PET-MAD-S 1.6 (machine-learned potential) run on orthorhombic MoCrW2O12 in #44, at a pressure of 4 GPa finished: volume = 13.2 Å³/atom
PBE0 run on rhombohedral NbTaAg2O6 in #146, at a pressure of 6 GPa finished: calculated smallest direct gap = 3.647 eV
LDA run on cubic MoTi in #221 finished: density = 8.036 g/cm³, mean distance to the nearest neighbour = 2.683 Å, lattice constant a = 3.098 Å, shortest distance from Mo to another atom = 2.683 Å
PBEsol run on tetragonal SnSiO4 in #119 finished: volume = 11.2 Å³/atom
PBEsol run on orthorhombic Au3PS4 in #31, in the unit cell of Ag3PS4 finished: hole mass (harmonic mean over directions) = 0.733 m_e
PBEsol run on hexagonal TaSiC2 in #186 finished: density of states within about 0.2 eV of the Fermi level = 0.343 states/eV per atom
MACE-MPA-0 (machine-learned potential) run on BaSrHf2O6 in Fm-3m finished: bulk modulus = 162 GPa
HSE06@PBE run on orthorhombic Al2B2N3As in #25 finished: calculated smallest direct gap = 2.038 eV
PBEsol run on HfTa2NbN4 in P-6m2 finished: density of states within about 0.2 eV of the Fermi level = 0.187 states/eV per atom
LDA run on CoF2 in P42/mnm, +1.6% biaxial strain in the (001) plane finished: largest spin moment on one atom = 2.648 μB; vs experimental value: unstrained CoF2 (rutile, P42/mnm): ordered moment = 2.57 μB (powder, for Co, neutron diffraction)
SevenNet-0 (machine-learned potential) run on half-Heusler MnPtSn in F-43m, +2% biaxial strain in the (111) plane finished: energy relative to the unstrained cell = 5.353 meV/atom, mean in-plane stress, positive in tension = 2.178 GPa
PBEsol run on rhombohedral Hg2STe in #160 finished: density = 7.775 g/cm³, lattice constant a = 4.384 Å, mean distance from the Hg site to its 4 nearest neighbours = 2.695 Å
r2SCAN+rVV10 run on Hf2SSe2Te in P3m1 finished: density of states within about 0.2 eV of the Fermi level = 0.163 states/eV per atom
rigid-ion Morse (force field) run on monoclinic SnSi3O8 in #10, biaxially strained by -1.6% in the (001) plane finished: energy relative to the unstrained cell = 6.959 meV/atom, mean in-plane stress, positive in tension = -7.713 GPa
PBE run on tetragonal PbSrBa2O in #123, biaxially strained by +3.6% in the (001) plane finished: volume = 33.4 Å³/atom
MACE-MPA-0 (machine-learned potential) run on orthorhombic Sn2ZrBa3O9 in #65 finished: volume = 14.9 Å³/atom
r2SCAN+D3(BJ) run on KBiHf2O6 in C2/m finished: lowest optical phonon at the zone centre (negative if imaginary) = -46.56 cm⁻¹
PBEsol run on tetragonal Al5As2Sb3 in #119, biaxially strained by +1.5% in the (001) plane finished: lowest optical phonon at the zone centre (negative if imaginary) = 53.85 cm⁻¹
r2SCAN+D3(BJ)-ATM run on rock-salt MgS in Fm-3m (remark: without LO-TO splitting) finished: highest zone-center phonon frequency = 247 cm-1; vs experimental value: highest zone-centre phonon = 240 cm⁻¹ (infrared spectroscopy)
PBE+U run on orthorhombic CrLaRbO4 in #57 finished: formation energy = -2.67 eV/atom
PBE run on trigonal AlAsO4 in #152, biaxially strained by +2% in the (0001) plane finished: energy relative to the unstrained cell = 1.826 meV/atom, mean in-plane stress, positive in tension = 1.157 GPa
HSE06@PBE run on Mo3WO12, isolated sheet, in-plane εxx = εyy = +2% finished: calculated smallest direct gap = 4.440 eV
SevenNet-l3i5 (machine-learned potential) run on orthorhombic SnS in #62, +1% axial strain in the [001] direction finished: lowest optical phonon at the zone centre (negative if imaginary) = 25.51 cm⁻¹
GFN1-xTB (tight binding) run on hexagonal SnGe in #186 finished: volume = 28.3 Å³/atom